DFT results

Within r2SCAN meta-GGA, monoclinic Ba3Fe2O8 [C2/m, #12] is found to have a calculated minimum vertical gap between the valence and conduction bands of 0.56 eV.
tetragonal NaNdTe2 [I4_1/amd, #141] was studied in HSE06 hybrid DFT (remark: 4f levels left out), where its calculated minimum vertical gap between the valence and conduction bands equals 1.58 eV.
Within r2SCAN meta-GGA, tetragonal TiNF [P4/nmm, #129] is found to have a calculated minimum vertical gap between the valence and conduction bands of 1.53 eV.
Experimentally, CsBe2(BO3)F2 (R32) has an optical gap of 8.23 eV (UV absorption edge). Within HSE06 hybrid DFT, rhombohedral CsBe2(BO3)F2 [R32, #155] is found to have a calculated minimum vertical gap between the valence and conduction bands of 7.84 eV.
tetragonal Ag2BaGeS4 [I-42m, #121] was studied in HSE06 hybrid DFT, where its calculated minimum vertical gap between the valence and conduction bands equals 2.16 eV.
monoclinic CsCr2F6 [C2/m, #12] was studied in PBE+U, where its calculated minimum vertical gap between the valence and conduction bands equals 0.69 eV.
Li2SrP4O12 [C2] was studied in DFT (PBEsol), where its calculated minimum vertical gap between the valence and conduction bands equals 5.67 eV.
triclinic CrVO3 [P1, #1] was studied in r²SCAN+rVV10, where its calculated minimum vertical gap between the valence and conduction bands equals 0.35 eV.